DFT results

Ge3AsP2 in C2/m, freestanding sheet, layer count 2 | sX-LDA | theoretical smallest valence-to-conduction band gap at the same k-point 1.485 eV
Cd2ZnSe3 in Cmc21 | HSE12 | theoretical smallest valence-to-conduction band gap at the same k-point 2.060 eV; vs measured: Cd2ZnSe3 (alloy, P63mc): band gap = 1.99 eV (295 K, photoluminescence)
Ag2BiSbSe4 in Imma, (110) surface plane, 14.3-Å-thick slab | HSE | theoretical smallest valence-to-conduction band gap at the same k-point 1.212 eV
Ge2Sb2SeTe4 in Cm, (010) surface plane, 5.9-Å-thick slab | r²SCAN+rVV10 | theoretical smallest valence-to-conduction band gap at the same k-point 1.155 eV; vs measured: Ge2Sb2SeTe4 (alloy, R-3m): band gap = 0.59 eV (film, FTIR reflectance and ellipsometry)
RbClF in I4/mmm | LDA | theoretical smallest valence-to-conduction band gap at the same k-point 3.071 eV
LaRhAsF in P4/nmm, (101) surface plane, 3.6-Å-thick slab | HSE12s | theoretical smallest valence-to-conduction band gap at the same k-point 0.839 eV
RbAgO2 in C2/c, (100) surface plane, 9.8-Å-thick slab | r²SCAN+D3(BJ) | theoretical smallest valence-to-conduction band gap at the same k-point 0.941 eV
W2Mo3Se10 in Cm, freestanding sheet, 1 monolayer | LDA | theoretical smallest valence-to-conduction band gap at the same k-point 1.476 eV; vs measured: bulk Mo0.6W0.4Se2 (alloy, P63/mmc): smallest direct gap = 1.55 eV (single crystal, 300 K, A exciton transition energy, exciton binding not added, piezoreflectance)
Sb2SeTe2 in P2/m, sheet, 3 layers | HSE06+D3 | theoretical smallest valence-to-conduction band gap at the same k-point 0.625 eV; vs measured: bulk Sb2SeTe2 (alloy, R-3m): band gap = 0.38 eV (4.2 K, infrared transmission)
Hg3ZnSe4 in I-42m | N12-SX | theoretical smallest valence-to-conduction band gap at the same k-point 0.293 eV
TiSn3S8 in P2/m, freestanding sheet, 1 monolayer | N12-SX | theoretical smallest valence-to-conduction band gap at the same k-point 1.974 eV
BaYCuSe3 in P21/m | GGA-PBEsol | theoretical smallest valence-to-conduction band gap at the same k-point 0.544 eV
RaI4 in P-1 | HISS | theoretical smallest valence-to-conduction band gap at the same k-point 2.711 eV
Cd2SnSiP4 in I-4, (100) surface plane, 5.8-Å-thick slab | GGA-PBEsol | theoretical smallest valence-to-conduction band gap at the same k-point 1.095 eV
InGa4Sb5 in Imm2 | HSE | theoretical smallest valence-to-conduction band gap at the same k-point 0.550 eV
Hf2ZrSn2S10 in Cm, sheet, 1 layer | r²SCAN+D3(BJ) | theoretical smallest valence-to-conduction band gap at the same k-point 1.642 eV
KNaCd2Sb2 in P-3m1, (11-20) surface plane, 4.8-Å-thick slab | LDA | theoretical smallest valence-to-conduction band gap at the same k-point 0.798 eV
ZrCuGaSe3 in Cmcm, (110) surface plane, 10.8-Å-thick slab | HSE | theoretical smallest valence-to-conduction band gap at the same k-point 1.427 eV
Ti2SnO6 in P-31m, (10-11) surface, 12.4 Å film | GGA-PBEsol | theoretical smallest valence-to-conduction band gap at the same k-point 2.347 eV
hexagonal potassium bismuthide in P63/mmc, (0001) surface plane, 21.7-Å-thick slab | HISS+SOC | theoretical smallest valence-to-conduction band gap at the same k-point 0.255 eV
BaZrN2 in P4/nmm, (100) surface plane, 8.3-Å-thick slab | HSE12s | theoretical smallest valence-to-conduction band gap at the same k-point 2.267 eV; vs measured: bulk BaZrN2 (P4/nmm): smallest direct gap = 1.99 eV (298 K, diffuse reflectance)
SrIn2SnO6 in R-3, (11-20) surface plane, 5.5-Å-thick slab | GGA-PBEsol | theoretical smallest valence-to-conduction band gap at the same k-point 1.979 eV
Cd3Zn2Se2Te3 in R3m, (11-20) surface, 8.7 Å film | HSE | theoretical smallest valence-to-conduction band gap at the same k-point 2.241 eV
PbZnTe2 in P3m1, freestanding sheet, 1 monolayer | HSE06+D3 | theoretical smallest valence-to-conduction band gap at the same k-point 2.114 eV | direction-averaged hole mass mh (harmonic mean) 0.995 m_e
Bi2Te2Se in P21/m, (001) surface plane, 11.9-Å-thick slab | HISS | theoretical smallest valence-to-conduction band gap at the same k-point 0.990 eV; vs measured: Bi2Te2Se (R-3m): band gap = 0.3 eV (n-type)
Rb2KCoH6 in Fm-3m, (110) surface plane, 5.9-Å-thick slab | r²SCAN+rVV10 | theoretical smallest valence-to-conduction band gap at the same k-point 1.448 eV
KTlCl4 in I41/a, (001) surface plane, 15.1-Å-thick slab | GGA-PBEsol | theoretical smallest valence-to-conduction band gap at the same k-point 2.417 eV
CoPTe in P21/c | mBEEF (remark: doubtful) | theoretical smallest valence-to-conduction band gap at the same k-point 0.631 eV
titanium disulfide in R3m, freestanding sheet, layer count 3 | r²SCAN+D3(BJ) | theoretical smallest valence-to-conduction band gap at the same k-point 0.913 eV
PbFCl-type bismuth oxybromide, freestanding sheet, 1 monolayer | GW (G0W0 from r²SCAN) | theoretical smallest valence-to-conduction band gap at the same k-point 4.869 eV; vs measured: bulk BiOBr (P4/nmm): smallest direct gap = 3.0 eV (293 K, optical absorption)
KHgTlTe in F-43m | HSE | theoretical smallest valence-to-conduction band gap at the same k-point 1.729 eV
Cd2In2O5 in R3m, (11-20) surface plane, 3.5-Å-thick slab | LDA | theoretical smallest valence-to-conduction band gap at the same k-point 0.851 eV